Computed values

compound  symmetry  system  functional  remark  work function [eV]  experiment
CaAgNiP2(100) slab  I-4m2, No. 119  8.1 Å thick layer  DFT-PBEsol  -  3.48  -
W2Mo5  -  slab cut parallel to the (0001) plane, approximately 13 Å thick, {111} in cubic notation, with niobium replacing the outermost molybdenum  DFT-PBE  -  3.48  -
NiAgCu2(100) slab  I-4m2, No. 119  5.5 Å thick layer  DFT-r2SCAN  -  4.63  -
IrPtGe2(100) slab  Pmn21, No. 31  7.4 Å thick layer  DFT-PBEsol  -  4.81  -
BVCGe  R3m, No. 160  2D form, 1-layer slab  PBE+D3(BJ)  doubtful  6.08  -
Zr3CN2  P-3m1  (10-10) surface, 11.3 Å film  DFT-PBE  -  3.55  -
tantalum disulfide (TaS2)  R-3m, No. 166  2D form, layer count 4  DFT (LDA)  -  5.36  TaS2 (P63/mmc): work function 5.6 eV
MgFe2O3  -  slab cut parallel to the (001) plane, around 13 angstroms thick, outermost iron swapped out for cobalt  DFT-PBEsol  -  4.07  -
manganese ditelluride (MnTe2)  Pa-3, No. 205  (001)-oriented surface, 12.6 Å thick layer  DFT-PBEsol  -  4.50  -
AuGe2(311) slab  Fm-3m, No. 225  5.6 Å thick layer  DFT-PBEsol  -  4.56  -
WTiO4(100) slab  I-4m2, No. 119  3.9 Å thick layer  DFT (LDA)  -  4.29  -
GeSe2  P-3m1  sheet, 3 layers  RPBE+D3  doubtful  5.23  -
NbMoN2(11-20) slab  P-6m2, No. 187  5.8 Å thick layer  DFT-PBEsol  -  4.27  -
B1 indium nitride(110) slab  -  11.5 Å thick layer  optB86b-vdW  -  4.65  -
hafnium ditelluride (HfTe2)  P-3m1, No. 164  2D form, 1-layer slab  optB88-vdW  -  4.91  -
NaCl-type yttrium antimonide(110) slab  -  6.5 Å thick layer  DFT-PBEsol  -  3.96  -
marcasite-type nickel diantimonide(001) slab  -  7.8 Å thick layer  DFT (LDA)  -  4.74  -
TiWAl4(010) slab  Amm2, No. 38  7.7 Å thick layer  r²SCAN+SOC  -  4.38  -
Cu2MnSn  Cmcm  (001) surface, 4.3 Å film  WC  -  4.34  -
LiBC5  -  slab cut parallel to the (010) plane, film thickness ca. 12 Å, Miller–Bravais indices {10-10} in the hexagonal parent, Ge substitution at the outermost C positions  DFT (LDA)  -  3.75  -
TiTaCN  R3m  (11-20) surface, 9.2 Å film  DFT (LDA)  -  3.95  -
Li2Au5(100) slab  C2/m, No. 12  14.0 Å thick layer  DFT-PBEsol  -  4.60  -
RuTi  -  slab cut parallel to the (110) plane, around 9 angstroms thick, outermost ruthenium swapped out for iridium  DFT-PBEsol  -  4.62  -
HfNbCN(11-20) slab  R3m, No. 160  8.0 Å thick layer  DFT-PBE  -  3.46  -